tetragonal PbTiO3 (space group P4mm) by DFT-PBEsol => density 7.997 g cm⁻³, mean nearest-neighbour (NN) spacing 1.999 Å, unit-cell edge length a 3.875 Å, lattice constant c 4.190 Å, shortest distance between lead and a neighbouring atom 2.509 Å; vs expt.: density 7.78 g/cm³ (ceramic), a = 3.902, c = 4.147 Å (tetragonal)
MnS (space group Fm-3m) by DFT-PBEsol (remark: not the ground state) => density 4.764 g cm⁻³, mean nearest-neighbour (NN) spacing 2.475 Å, unit-cell edge length a 4.950 Å, average nearest-neighbor distance at the 6-coordinate Mn site 2.475 Å; vs expt.: a = 5.223 Å (fcc, 298 K); MnS (alabandite, Fm-3m): density 4.0546 g/cm³ (X-ray)
TiZrCaPbO6 (space group F-43m) by DFT-PBE => density 6.081 g cm⁻³, mean nearest-neighbour (NN) spacing 2.151 Å, unit-cell edge length a 8.077 Å, average nearest-neighbor distance at the 12-coordinate Pb site 2.856 Å
CuAu-ordered Ga2SbAs by DFT-PBEsol => density 5.463 g cm⁻³, mean nearest-neighbour (NN) spacing 2.522 Å, unit-cell edge length a 4.164 Å, lattice constant c 5.891 Å, average nearest-neighbor distance at the 4-coordinate Sb site 2.611 Å
Cr2NaO4 (space group Imma) by DFT-PBEsol (remark: not the ground state) => density 4.222 g cm⁻³, mean nearest-neighbour (NN) spacing 1.976 Å, unit-cell edge length a 6.019 Å, lattice constant b 6.020 Å, lattice constant c 8.292 Å, average nearest-neighbor distance at the 6-coordinate Cr site 1.956 Å
CaBe3O4 (space group I-42m) by DFT-r2SCAN => density 3.136 g cm⁻³, mean nearest-neighbour (NN) spacing 1.736 Å, unit-cell edge length a 4.417 Å, lattice constant c 7.118 Å, average nearest-neighbor distance at the 4-coordinate Ca site 2.154 Å
Ba2LaTaO6 (space group Pmm2) by DFT-PBEsol => density 6.473 g cm⁻³, mean nearest-neighbour (NN) spacing 2.130 Å, unit-cell edge length a 4.047 Å, lattice constant b 7.936 Å, lattice constant c 5.517 Å, average nearest-neighbor distance at the 6-coordinate Ba site 2.788 Å
ZnAgCoTa (space group P4mm), at p = 8 GPa by DFT-PBEsol => density 12.57 g cm⁻³, mean nearest-neighbour (NN) spacing 2.514 Å, average nearest-neighbor distance at the 9-coordinate Co site 2.528 Å
ReNbS4 (space group P-6m2) by PBE+D3(BJ) => density 6.340 g cm⁻³, mean nearest-neighbour (NN) spacing 2.424 Å, unit-cell edge length a 3.260 Å, lattice constant c 11.59 Å, average nearest-neighbor distance at the 6-coordinate Nb site 2.455 Å
Hf2SrBaO6 (space group Amm2) by DFT-PBEsol => density 7.982 g cm⁻³, mean nearest-neighbour (NN) spacing 2.227 Å, unit-cell edge length a 8.262 Å, lattice constant b 5.843 Å, lattice constant c 5.843 Å, average nearest-neighbor distance at the 6-coordinate Hf site 2.066 Å
Zn2CdNi (space group P4/mmm) by DFT-PBE => density 8.159 g cm⁻³, mean nearest-neighbour (NN) spacing 2.613 Å, unit-cell edge length a 2.919 Å, lattice constant c 7.210 Å, average nearest-neighbor distance at the 12-coordinate Cd site 2.972 Å
orthorhombic VCrO4 (space group Cmcm) by DFT-PBE => density 3.894 g cm⁻³, mean nearest-neighbour (NN) spacing 1.763 Å, unit-cell edge length a 5.584 Å, lattice constant b 8.356 Å, lattice constant c 6.103 Å, shortest distance between chromium and a neighbouring atom 1.949 Å; vs expt.: a = 5.568, b = 8.208, c = 5.977 Å (diffraction, on the paper's own axes)
InGaAsSb (space group P3m1) by DFT-PBEsol => density 5.572 g cm⁻³, mean nearest-neighbour (NN) spacing 2.554 Å, unit-cell edge length a 4.301 Å, lattice constant c 7.092 Å, average nearest-neighbor distance at the 4-coordinate In site 2.686 Å
HfGeSi2O8 (space group I-4m2) by DFT-PBEsol => density 5.962 g cm⁻³, mean nearest-neighbour (NN) spacing 1.699 Å, unit-cell edge length a 6.360 Å, lattice constant c 5.993 Å, average nearest-neighbor distance at the 8-coordinate Ge site 2.107 Å
ZrSi2GeO8 (space group P-1) by DFT-r2SCAN => density 5.165 g cm⁻³, mean nearest-neighbour (NN) spacing 1.811 Å, unit-cell edge length a 4.425 Å, lattice constant b 5.219 Å, lattice constant c 5.221 Å, average nearest-neighbor distance at the 6-coordinate Zr site 2.064 Å
SC16 AlAs by DFT-r2SCAN => density 3.997 g cm⁻³, mean nearest-neighbour (NN) spacing 2.409 Å, unit-cell edge length a 6.970 Å, shortest distance between aluminum and a neighbouring atom 2.409 Å; vs expt.: AlAs (cubic, F-43m): density 3.76 g/cm³ (300 K)
Mo2Nb3N5 (space group C2/m) by DFT-PBE => density 8.464 g cm⁻³, mean nearest-neighbour (NN) spacing 2.138 Å, unit-cell edge length a 9.831 Å, lattice constant b 4.334 Å, lattice constant c 6.924 Å, β (conventional cell) 134.0 °
AuBe (space group Pm-3m) by DFT-PBEsol => density 13.62 g cm⁻³, mean nearest-neighbour (NN) spacing 2.536 Å, unit-cell edge length a 2.928 Å, average nearest-neighbor distance at the 8-coordinate Au site 2.536 Å
ScAlN2 (space group Imma) by DFT (LDA) => density 4.307 g cm⁻³, mean nearest-neighbour (NN) spacing 2.094 Å, unit-cell edge length a 6.035 Å, lattice constant b 8.496 Å, lattice constant c 6.013 Å
WO2Br (space group P4/mmm) by DFT (LDA) => density 6.759 g cm⁻³, mean nearest-neighbour (NN) spacing 2.053 Å, unit-cell edge length a 3.770 Å, lattice constant c 5.113 Å, average nearest-neighbor distance at the 2-coordinate Br site 2.557 Å
Au5Sn (space group R32) by DFT-PBEsol => density 17.09 g cm⁻³, mean nearest-neighbour (NN) spacing 2.894 Å, unit-cell edge length a 5.067 Å, lattice constant c 14.46 Å, average nearest-neighbor distance at the 12-coordinate Sn site 2.939 Å; vs expt.: density 16300 kg/m³ (ζ'), a = 5.092, c = 14.333 Å (diffraction)
WN2 (space group Fd-3m), +3% uniaxial strain along [001] by DFT-PBE => density 4.445 g cm⁻³, mean nearest-neighbour (NN) spacing 1.860 Å, shortest W–X distance (X in the first shell) 1.860 Å, maximum first-shell W–neighbour separation r_max 1.860 Å, average lateral strain -1.270 %; vs expt.: unstrained WN2 (hexagonal): density 7700 kg/m³
BiCuTe2 (space group P-4m2) by DFT-PBEsol => density 6.635 g cm⁻³, mean nearest-neighbour (NN) spacing 2.680 Å, unit-cell edge length a 4.488 Å, lattice constant c 6.558 Å, average nearest-neighbor distance at the 4-coordinate Bi site 3.035 Å
YRb2Te2F (space group Cmmm) by DFT-PBEsol => density 4.552 g cm⁻³, mean nearest-neighbour (NN) spacing 2.850 Å, unit-cell edge length a 8.750 Å, lattice constant b 9.048 Å, lattice constant c 4.921 Å, average nearest-neighbor distance at the 8-coordinate Rb site 3.403 Å
AlYN2 (space group C2) by DFT-PBEsol => density 4.372 g cm⁻³, mean nearest-neighbour (NN) spacing 1.958 Å, unit-cell edge length a 10.65 Å, lattice constant b 6.170 Å, lattice constant c 6.046 Å, β (conventional cell) 124.3 °
Pt3Fe2 (space group I4/mmm) by DFT-PBE => density 16.17 g cm⁻³, mean nearest-neighbour (NN) spacing 2.670 Å, unit-cell edge length a 2.739 Å, lattice constant c 19.09 Å, average nearest-neighbor distance at the 12-coordinate Pt site 2.745 Å
InPdLi2 (space group F-43m) by DFT-r2SCAN => density 6.102 g cm⁻³, mean nearest-neighbour (NN) spacing 2.749 Å, unit-cell edge length a 6.349 Å, average nearest-neighbor distance at the 8-coordinate Li site 2.749 Å
thiospinel CuTi2S4 (space group Fd-3m), -2% biaxial strain in the (001) plane by DFT-r2SCAN => density 3.921 g cm⁻³, mean nearest-neighbour (NN) spacing 2.282 Å, shortest Cu–X distance (X in the first shell) 2.224 Å, maximum first-shell Cu–neighbour separation r_max 2.224 Å, lattice strain Δd/d0 of the (001) planes 2.080 %
cubic perovskite LaScO3 (space group Pm-3m) by DFT-PBE => density 5.709 g cm⁻³, mean nearest-neighbour (NN) spacing 2.204 Å, unit-cell edge length a 4.070 Å, average nearest-neighbor distance at the 6-coordinate Sc site 2.035 Å; vs expt.: LaScO3 (perovskite, Pnma): density 5.786 g/cm³ (from unit-cell volume)
SnHfS4 (space group P-3m1) by PBE+D3(BJ) => density 5.344 g cm⁻³, mean nearest-neighbour (NN) spacing 2.558 Å, unit-cell edge length a 3.631 Å, lattice constant c 11.58 Å, average nearest-neighbor distance at the 6-coordinate Hf site 2.543 Å
InCuTe2 (space group P3m1) by DFT-PBE (remark: doubtful) => density 5.793 g cm⁻³; vs expt.: InCuTe2 (chalcopyrite, I-42d): density 6.1 g/cm³
NiAl6 (space group I4/mmm) by DFT-PBEsol => density 3.503 g cm⁻³, mean nearest-neighbour (NN) spacing 2.662 Å, unit-cell edge length a 2.797 Å, lattice constant c 26.73 Å, average nearest-neighbor distance at the 8-coordinate Ni site 2.482 Å